Simulation summary

We ran DFT-PBEsol on In3Ga2As5 [Imm2] and found that its V/N is 25.9 Å^3/atom.
We ran MACE-MPA-0 (machine-learned potential) on Mg3CdZn2O6 [Cm] and found that its V/N is 10.6 Å^3/atom.
We ran DFT-PBEsol on Mg2CdO3 (magnesium cadmium oxide) [No. 11] and found that its V/N is 10.6 Å^3/atom.
Experimentally, SiO2 (P3221) has a volume of 13.03 Å³/atom (diffraction). We ran BKS (force field) on low quartz (silica) and found that its V/N is 12.7 Å^3/atom.
When Mg4AsBr3Cl2 [No. 189] is calculated with PET-OMAD-S+D3(BJ) (machine-learned potential), the V/N is 25.2 Å^3/atom.
When Ba2SiGe3 [C2221] is calculated with DFT-PBEsol, the V/N is 26.7 Å^3/atom.
We ran SevenNet-l3i5 (machine-learned potential) on Zn2Zr4NiPdIn2 [No. 38] (remark: doubtful: it relaxed to a cell whose proportions differ from the given one's by over 8%) and found that its V/N is 19.2 Å^3/atom.
We ran DFT-PBEsol on Ga3Al2AsSb4 [No. 8] and found that its V/N is 27.5 Å^3/atom.
We ran MACE-MPA-0+D3(BJ) (machine-learned potential) on InGaN2 (indium gallium nitride) [No. 160] and found that its V/N is 13.5 Å^3/atom.
When BiSb3Te6 [No. 8] is calculated with PBE+D3(BJ), the V/N is 31.9 Å^3/atom.
When B6N3AsP2 [No. 157] is calculated with DFT-PBE, the V/N is 9.2 Å^3/atom.
In experiments on YTaO4 (P2/c), the volume is 12.21 Å³/atom (diffraction). We ran DFT-PBEsol on M'-type yttrium tantalate and found that its V/N is 12.1 Å^3/atom.
When Ag3HgLi12 intermetallic [No. 221] is calculated with SevenNet-l3i5 (machine-learned potential), the V/N is 17.2 Å^3/atom.
We ran DFT-PBEsol on NaLiGa8 intermetallic [No. 12] and found that its V/N is 19.0 Å^3/atom.
We ran DFT (LDA) on hafnium titanate [No. 7] and found that its V/N is 10.5 Å^3/atom.
We ran DFT-PBE on Pt2Al3 intermetallic [No. 164] and found that its V/N is 16.4 Å^3/atom.
In the lab, ReSTe (F-43m) shows a volume of 21.19 Å³/atom (diffraction). We ran DFT-PBEsol on ReSTe [F-43m] and found that its V/N is 21.0 Å^3/atom.
When InGaAl2O6 [R3] is calculated with DFT-PBEsol, the V/N is 9.7 Å^3/atom.
When Pb4Se3S [No. 221] is calculated with PET-OMAD-S (machine-learned potential), the V/N is 27.8 Å^3/atom.
When La3YTa2Nb2O16 [No. 5] is calculated with DFT-PBEsol, the V/N is 13.1 Å^3/atom.
Experiment gives AlNi (Pm-3m) a volume of 11.96 Å³/atom (diffraction). We ran DFT-r2SCAN on AlNi [P4/mmm] and found that its V/N is 11.7 Å^3/atom.
We ran DFT-PBE on gallium antimonide-I and found that its V/N is 30.5 Å^3/atom.
When Li3NbTe2S2 [Cmm2] is calculated with PBE+D2, the V/N is 29.5 Å^3/atom.
Experimentally, ZnGeP2 (I-42d) has a volume of 20.05 Å³/atom (diffraction). We ran DFT (LDA) on chalcopyrite zinc germanium phosphide and found that its V/N is 19.5 Å^3/atom.